Computed values

Ba2Fe5O8(BO3) (space group P3, trigonal) by HSE06 => calculated direct band gap 3.51 eV, density ρ 4.93 g cm⁻³
double perovskite calcium magnesium tungstate by HSE06 => calculated direct band gap 4.96 eV
CaP (space group P-62m) by HSEsol => calculated direct band gap 1.65 eV, density ρ 2.51 g cm⁻³, decomposition energy (negative if stable) -32 meV atom⁻¹
cesium hexafluorogermanate (Cs2GeF6) (space group Fm-3m, cubic) by HSE06 => calculated direct band gap 8.74 eV
rubidium strontium fluoride (RbSrF3) (space group Pnma, orthorhombic) by HSE06 => calculated direct band gap 8.37 eV
LiLaSi2S6 (space group P1, triclinic) by HSE06 => calculated direct band gap 3.39 eV
BaWO4 (space group I-42m) by HSE06 => calculated direct band gap 6.40 eV, density ρ 5.61 g cm⁻³, decomposition energy (negative if stable) 65 meV atom⁻¹ [observed: BaWO4 (tetragonal, I41/a): density 6.4 g/cm³]
Cr5Ga (space group C2/m, monoclinic) by HSE06 => calculated direct band gap 0.79 eV
Pb6SiO8 (space group F-43m, cubic) by HSE06 => calculated direct band gap 3.41 eV
dipotassium ditelluride (KTe) (space group P63/mmc, hexagonal) by HSE06 => calculated direct band gap 1.46 eV
Pt2SI2 (space group I41/amd, tetragonal) by HSE06 => calculated direct band gap 2.32 eV
Cs2NaTaS4 (space group Fddd, orthorhombic) by HSE06 => calculated direct band gap 3.83 eV, calculated fundamental gap including spin–orbit effects 3.83 eV, density ρ 3.36 g cm⁻³, decomposition energy (negative if stable) 12 meV atom⁻¹
RbAgPSe3 (space group C2/m) by HSE06 => calculated direct band gap 1.91 eV
SrCaCu2P2 (space group P63/mmc, hexagonal) by HSE06 => calculated direct band gap 1.20 eV, density ρ 4.44 g cm⁻³, decomposition energy (negative if stable) 14 meV atom⁻¹
MgBe2O3 (space group Cmc21, orthorhombic) by HSE06 => calculated direct band gap 7.24 eV, density ρ 3.08 g cm⁻³, decomposition energy (negative if stable) 49 meV atom⁻¹
CsRbSn2I6 (space group Fm-3m, cubic) by HSEsol => calculated direct band gap 0.46 eV, density ρ 4.33 g cm⁻³, decomposition energy (negative if stable) 27 meV atom⁻¹ [observed: Cs0.5Rb0.5SnI3 (alloy, Pnma): band gap 1.5 eV (film, photoluminescence peak)]
KMgP (space group P4/nmm, tetragonal) by PBE => calculated direct band gap 1.72 eV
CsTlGe2Br6 (space group R3m, rhombohedral) by HSEsol => calculated direct band gap 1.43 eV, density ρ 4.61 g cm⁻³
MgZr2I6 (space group P-3m1) by HSE06 => calculated direct band gap 1.46 eV
BaSrTc2O6 (space group P63/mmc, hexagonal) by HSE06 => calculated direct band gap 3.04 eV, density ρ 6.42 g cm⁻³, decomposition energy (negative if stable) 53 meV atom⁻¹
Zr5O8Se2 (space group I-4m2, tetragonal) by HSE06 => calculated direct band gap 2.26 eV
K2CuTaSe4 (space group Fddd, orthorhombic) by HSE06 => calculated direct band gap 2.98 eV
CuGaSi2As4 (space group I-42m, tetragonal) by HSE06 => calculated direct band gap 0.78 eV
RaAg2SnTe4 (space group C2221) by HSE06 => calculated direct band gap 0.86 eV
lithium tetrafluoroborate (LiBF4) (space group Cmcm, orthorhombic) by PBE0 => calculated direct band gap 11.63 eV, density ρ 2.31 g cm⁻³, decomposition energy (negative if stable) 22 meV atom⁻¹ [observed: LiBF4 (P3121): density 1.967 g/cm³]
Li2CaGeO4 (space group I-42m) by HSE06 => calculated direct band gap 6.29 eV
zirconia (ZrO2) (space group I4/m, tetragonal) by HSE06 => calculated direct band gap 5.89 eV [observed: ZrO2 (monoclinic, P21/c): smallest direct gap 5.3 eV (electron energy loss spectroscopy)]
gold(I) chloride (AuCl) (space group Ibam, orthorhombic) by HSE06 => calculated direct band gap 3.43 eV
BaCdSiS4 (space group I-4, tetragonal) by HSE06 => calculated direct band gap 3.56 eV
Sr4SnI4 (space group C2/m, monoclinic) by r2SCAN => calculated direct band gap 0.68 eV
CaY4Si3O13 (space group P63, hexagonal) by r2SCAN => calculated direct band gap 5.50 eV
cesium potassium antimonide (CsK2Sb) (space group Fm-3m, cubic) by HSEsol => calculated direct band gap 1.71 eV, density ρ 3.56 g cm⁻³, decomposition energy (negative if stable) -6 meV atom⁻¹ [observed: band gap 1.0 eV (cubic, p-type photocathode)]